Computed values

Ca₂LaFe₃O₈ [Pmc2₁]
functional: r²SCAN+U
band gap pressure coefficient: -20.9 meV/GPa
theoretical change in band gap per unit volumetric strain: 3.11 eV
theoretical dE_g^dir/d ln V: 2.37 eV
logarithmic volume derivative of the magnetic moment: 0.10
bulk modulus: 149 GPa

NaMgF₃ [Pnma]
functional: r2SCAN
band gap pressure coefficient: 96.4 meV/GPa
theoretical change in band gap per unit volumetric strain: -7.51 eV
theoretical dE_g^dir/d ln V: -7.88 eV
bulk modulus: 77.9 GPa
measured: bulk modulus 81 GPa (orthorhombic perovskite, powder, XRD equation of state)

K₂Ag₂GeSe₄ [Fddd]
functional: r²SCAN+rVV10
band gap pressure coefficient: -18.5 meV/GPa
theoretical change in band gap per unit volumetric strain: 0.50 eV
theoretical dE_g^dir/d ln V: -0.13 eV
bulk modulus: 26.9 GPa

Ag₃InTiSe₄ [P-43m]
functional: r²SCAN+rVV10
band gap pressure coefficient: 16.6 meV/GPa
theoretical change in band gap per unit volumetric strain: -0.61 eV
theoretical dE_g^dir/d ln V: 4.42 eV
bulk modulus: 36.8 GPa

Ca₃GaN₃ [P6₃/m]
functional: r2SCAN
band gap pressure coefficient: 22.3 meV/GPa
theoretical change in band gap per unit volumetric strain: -1.95 eV
theoretical dE_g^dir/d ln V: -2.34 eV
bulk modulus: 87.4 GPa

InBF₄ [Pnma]
functional: r2SCAN
band gap pressure coefficient: -106 meV/GPa
theoretical change in band gap per unit volumetric strain: 1.93 eV
theoretical dE_g^dir/d ln V: 1.70 eV
bulk modulus: 18.2 GPa

ordered YSe₁.₇₅S₀.₂₅ [P1]
functional: r2SCAN
band gap pressure coefficient: -67.7 meV/GPa
theoretical change in band gap per unit volumetric strain: 5.05 eV
theoretical dE_g^dir/d ln V: 2.99 eV
bulk modulus: 74.6 GPa

Ba₅SrS₆ [C2/m]
functional: r²SCAN+rVV10
band gap pressure coefficient: -33.5 meV/GPa
theoretical change in band gap per unit volumetric strain: 1.59 eV
theoretical dE_g^dir/d ln V: 2.21 eV
bulk modulus: 47.6 GPa

AgSe₂O₅ [C2/c]
functional: r²SCAN+rVV10
band gap pressure coefficient: -10.8 meV/GPa
theoretical change in band gap per unit volumetric strain: 0.29 eV
theoretical dE_g^dir/d ln V: 0.29 eV
logarithmic volume derivative of the magnetic moment: -0.41
bulk modulus: 27.0 GPa

K3Nb3O6(BO3)2 [P31m]
functional: r2SCAN
band gap pressure coefficient: -43.7 meV/GPa
theoretical change in band gap per unit volumetric strain: 5.06 eV
theoretical dE_g^dir/d ln V: 5.44 eV
bulk modulus: 116 GPa

BaCo₄InO₇ [P1]
functional: r²SCAN+U
band gap pressure coefficient: -10.1 meV/GPa
theoretical change in band gap per unit volumetric strain: 1.33 eV
theoretical dE_g^dir/d ln V: 1.33 eV
logarithmic volume derivative of the magnetic moment: 0.17
bulk modulus: 132 GPa

Fe2TiSi [Fm-3m]
functional: r2SCAN
band gap pressure coefficient: 4.1 meV/GPa
theoretical change in band gap per unit volumetric strain: -1.03 eV
theoretical dE_g^dir/d ln V: -1.11 eV
bulk modulus: 251 GPa

Ca₃CrTa₃N₈ [R-3m]
functional: r2SCAN
band gap pressure coefficient: -16.7 meV/GPa
theoretical change in band gap per unit volumetric strain: 3.08 eV
theoretical dE_g^dir/d ln V: 2.71 eV
logarithmic volume derivative of the magnetic moment: 0.31
bulk modulus: 184 GPa

orthorhombic ZnCl₂
functional: r²SCAN+rVV10
band gap pressure coefficient: -26.5 meV/GPa
theoretical change in band gap per unit volumetric strain: 0.41 eV
theoretical dE_g^dir/d ln V: 0.41 eV
bulk modulus: 15.6 GPa
measured: ZnCl2 (phase not stated): bulk modulus 15.1 GPa (low-pressure phase)

Mg₂Ga₂Se₃S₂ [P-3m1]
functional: r²SCAN+rVV10
band gap pressure coefficient: 73.0 meV/GPa
theoretical change in band gap per unit volumetric strain: -2.84 eV
theoretical dE_g^dir/d ln V: -2.84 eV
bulk modulus: 38.8 GPa

SrBi2O6 [P-31m]
functional: r2SCAN
band gap pressure coefficient: 29.9 meV/GPa
theoretical change in band gap per unit volumetric strain: -2.20 eV
theoretical dE_g^dir/d ln V: -2.29 eV
bulk modulus: 73.4 GPa

Ba₂Mg₂MnF₁₀ [C2/m]
functional: r²SCAN+U
band gap pressure coefficient: 34.8 meV/GPa
theoretical change in band gap per unit volumetric strain: -2.44 eV
theoretical dE_g^dir/d ln V: -2.38 eV
logarithmic volume derivative of the magnetic moment: 0.00
bulk modulus: 70.2 GPa

TaS₃ [P2₁/m]
functional: r²SCAN+rVV10
band gap pressure coefficient: -24.0 meV/GPa
theoretical change in band gap per unit volumetric strain: 0.99 eV
theoretical dE_g^dir/d ln V: 1.01 eV
bulk modulus: 41.3 GPa

Ba₂Ni₃O₈ [C2/m]
functional: r²SCAN+U
band gap pressure coefficient: 13.9 meV/GPa
theoretical change in band gap per unit volumetric strain: -1.66 eV
theoretical dE_g^dir/d ln V: -2.05 eV
bulk modulus: 120 GPa

VOF₃ [Pc]
functional: r²SCAN+rVV10
band gap pressure coefficient: -77.8 meV/GPa
theoretical change in band gap per unit volumetric strain: 1.67 eV
theoretical dE_g^dir/d ln V: 1.85 eV
bulk modulus: 21.4 GPa

Ca₂MgAl₂Si₃O₁₂ [P-1]
functional: r2SCAN
band gap pressure coefficient: 54.4 meV/GPa
theoretical change in band gap per unit volumetric strain: -7.00 eV
theoretical dE_g^dir/d ln V: -7.23 eV
bulk modulus: 129 GPa

Ti₄O₇ [P1]
functional: r²SCAN+U
band gap pressure coefficient: -10.6 meV/GPa
theoretical change in band gap per unit volumetric strain: 1.97 eV
logarithmic volume derivative of the magnetic moment: 0.52
bulk modulus: 187 GPa

Ca₂Sb₂O₂Se₃ [C2/m]
functional: r2SCAN
band gap pressure coefficient: -96.8 meV/GPa
theoretical change in band gap per unit volumetric strain: 4.07 eV
theoretical dE_g^dir/d ln V: 1.27 eV
bulk modulus: 42.0 GPa

C₁₆H₁₀CdCl₂N₁₀S₂ [P-1]
functional: r²SCAN+rVV10
band gap pressure coefficient: -158 meV/GPa
theoretical change in band gap per unit volumetric strain: 1.75 eV
theoretical dE_g^dir/d ln V: 0.87 eV
bulk modulus: 11.0 GPa

MnSn2(BO3)2 [C2/m]
functional: r²SCAN+U+rVV10
band gap pressure coefficient: -219 meV/GPa
theoretical change in band gap per unit volumetric strain: 7.10 eV
theoretical dE_g^dir/d ln V: 7.55 eV
logarithmic volume derivative of the magnetic moment: 0.02
bulk modulus: 32.4 GPa

BaZnGeO₄ [P6₃]
functional: r2SCAN
band gap pressure coefficient: 38.3 meV/GPa
theoretical change in band gap per unit volumetric strain: -2.94 eV
bulk modulus: 76.8 GPa

Sr₃CoTa₂O₉ [P-3m1]
functional: r²SCAN+U
band gap pressure coefficient: -31.7 meV/GPa
theoretical change in band gap per unit volumetric strain: 5.09 eV
theoretical dE_g^dir/d ln V: 4.70 eV
logarithmic volume derivative of the magnetic moment: -0.04
bulk modulus: 161 GPa

HTeO₃ [Pna2₁]
functional: r²SCAN+rVV10
band gap pressure coefficient: 16.6 meV/GPa
theoretical change in band gap per unit volumetric strain: -0.81 eV
theoretical dE_g^dir/d ln V: -0.88 eV
bulk modulus: 48.5 GPa

C₄H₂₄B₂MgN₄ [P2₁2₁2]
functional: r²SCAN+rVV10
band gap pressure coefficient: 198 meV/GPa
theoretical change in band gap per unit volumetric strain: -3.20 eV
theoretical dE_g^dir/d ln V: -3.24 eV
bulk modulus: 16.1 GPa

SrPtIrO₆ [P312]
functional: r2SCAN
band gap pressure coefficient: -2.8 meV/GPa
theoretical change in band gap per unit volumetric strain: 0.27 eV
theoretical dE_g^dir/d ln V: 0.02 eV
logarithmic volume derivative of the magnetic moment: 0.13
bulk modulus: 95.0 GPa

Ba₂HfTe₄ [P2₁/m]
functional: r²SCAN+rVV10
band gap pressure coefficient: -126 meV/GPa
theoretical change in band gap per unit volumetric strain: 3.08 eV
theoretical dE_g^dir/d ln V: 3.06 eV
bulk modulus: 24.5 GPa

Gd₅V₂O₁₂ [C2]
functional: r²SCAN+U
band gap pressure coefficient: -15.0 meV/GPa
theoretical change in band gap per unit volumetric strain: 2.29 eV
logarithmic volume derivative of the magnetic moment: 0.02
bulk modulus: 153 GPa